DFT results

Task: estimate the r²SCAN result for KTlBr₂ (space group R3̄m) (with the lattice vectors of KTlI₂).
Answer: bulk elastic modulus 6 GPa

Task: estimate the r²SCAN result for NbMo₂CrN₄ (space group P3m1).
Answer: density of states within about 0.2 eV of the Fermi energy 0.528 states/eV per atom

Task: estimate the GGA-PBEsol result for MgMn₂Hg₂Te₅ (space group Imm2) (with the lattice vectors of MgCd₂Hg₂Te₅).
Answer: largest on-site spin moment 4.265 μB

Task: estimate the DD-RSH-CAM result for ZrSe₂O₆ (space group P3̄m1).
Answer: computed E_gap 6.73 eV

Task: estimate the PET-OMat-S (machine-learned potential) result for Pd₂Pt₂Al (space group I4/mmm).
Answer: lowest zone-center optical phonon frequency (negative if imaginary) 76.70 cm-1

Q: What does EAM (force field) give for ZrAu3 (space group Pmmn) (+3% biaxial strain in the (010) plane) (remark: doubtful: it relaxed to a cell whose proportions differ from the given one's by over 8%)?
A: The E_strained − E_unstrained is 14.98 meV atom⁻¹ and the average of the two in-plane principal stresses (tension taken as positive) is 4.269 GPa.

Task: estimate the GGA-PBEsol result for KTlGe2H6 (space group Pm).
Answer: electron effective mass 0.37 m_0

Task: estimate the MACE-MPA-0 (machine-learned potential) result for Ni₂TeSe₃ (space group R3̄m) (remark: doubtful: it includes the strain energy of another functional's geometry).
Answer: E_form -0.24 eV per atom

Q: What does sX-LDA give for C₅H₇Br₂N₅ (space group Pnma) (with the lattice vectors of C₅H₇Cl₂N₅)?
A: The computed lowest direct band-gap energy E_dir is 3.304 eV.

Task: estimate the r2SCANh result for MgCdCoAs₂O₈ (space group P1) (biaxially strained by +1.6% in the (001) plane).
Answer: largest on-site spin moment 2.737 μB

Task: estimate the HSE result for BaSrCaFeS₆ (space group P4₂/mmc) (remark: doubtful: it includes the strain energy of another functional's geometry).
Answer: E_form -1.11 eV per atom

Q: What does DFT-LDA give for MgSc₂HfN₄ (space group P2/m)?
A: The density of states within about 0.2 eV of the Fermi energy is 0.041 states/eV per atom.

Q: What does GGA-PBEsol give for Fe2CrMn (space group Fm-3m)?
A: The ΘD (elastic) is 511.5 K.

Q: What does B3LYP give for Sr₂Li₂STeF₂ (space group P4mm)?
A: The strong optical absorption onset E_onset at 10 μm⁻¹ is 5.127 eV, the spectral reflectance at 589 nm is 11.58 %, the n(589 nm) is 2.031, the k (589 nm) is 0.000, the n(193 nm) is 2.769 and the k (193 nm) is 1.624.

Task: estimate the GGA-PBEsol result for Mn3Pt2Fe3 (space group R-3m) (at 1.5 GPa) (remark: not the ground state).
Answer: dilatation ΔV/V -0.756 %

Q: What does GGA-PBEsol give for CaRhCoP₂ (space group I4̄m2) (biaxially strained by +0.75% in the (100) plane)?
A: The lattice parameter c is 9.621 Å, the density ρ is 5.993 g/cm^3, the ⟨dNN⟩ is 2.438 Å, the shortest Ca–neighbor distance in the first coordination shell is 2.992 Å, the distance from calcium to the furthest atom in its first coordination sphere is 3.105 Å and the out-of-plane strain ε⊥ for the (100) orientation is -0.483 %.

Task: estimate the HSE result for WMoRu₅Ir (space group Amm2).
Answer: computed E_gap 0.00 eV

Task: estimate the GGA-PBEsol result for Cd₃Be₂STe₄ (space group Cm) (shear strain of +1.5% between the [010] and [100] directions) (remark: doubtful).
Answer: mh* (harmonic average over directions) 0.271 m_0

In experiments on unstrained MnFeCoNi (fcc, Fm-3m), the saturation moment per atom is 0.19 μB (as-cast, not at 0 K).
Q: What does optPBE-vdW give for MnFeCoNi (space group R3m) (biaxially strained by +4.5% in the (0001) plane)?
A: The net magnetization is 0.94 Bohr magnetons per atom.

Task: estimate the GGA-PBEsol result for Li₂InAsI₆ (space group R3̄).
Answer: electron effective mass 0.42 m_0

Task: estimate the WC result for IrMn₇ (space group Fm3̄m).
Answer: density of states within about 0.2 eV of the Fermi energy 1.537 states/eV per atom and largest on-site spin moment 0.001 μB

Experiment gives unstrained VSi2 (P6222) a Poisson's ratio of 0.158 (single crystal, Hill average of measured single-crystal elastic constants) and a Debye temperature of 660 K (calorimetric, low-temperature specific heat). Experiment gives unstrained VSi2 (P6422) a longitudinal speed of sound of 8.76 km/s (by ultrasonic measurement) and a transverse speed of sound of 5.54 km/s (by ultrasonic measurement).
Q: What does PET-OMat-S (machine-learned potential) give for vanadium disilicide (space group I4/mmm) (with the lattice vectors of VGe₂)?
A: The stiffness matrix element C44 is 124.0 GPa, the VRH Poisson's ratio is 0.190, the polycrystalline longitudinal sound velocity is 7.478 km s⁻¹, the aggregate shear-wave velocity VS is 4.625 km s⁻¹ and the ΘD (elastic) is 616.8 K.

Q: What does DFT-LDA give for B8 aluminium arsenide (biaxially strained by -1% in the (0001) plane)?
A: The density of states within about 0.2 eV of the Fermi energy is 0.217 states/eV per atom, the average Fermi velocity is 6.427 10⁵ m/s, the E_strained − E_unstrained is 1.396 meV atom⁻¹ and the average of the two in-plane principal stresses (tension taken as positive) is -1.573 GPa.

Q: What does SevenNet-l3i5 (machine-learned potential) give for Pt₂Se₃ (space group R3̄m) (remark: doubtful: it includes the strain energy of another functional's geometry)?
A: The E_form is -0.26 eV per atom.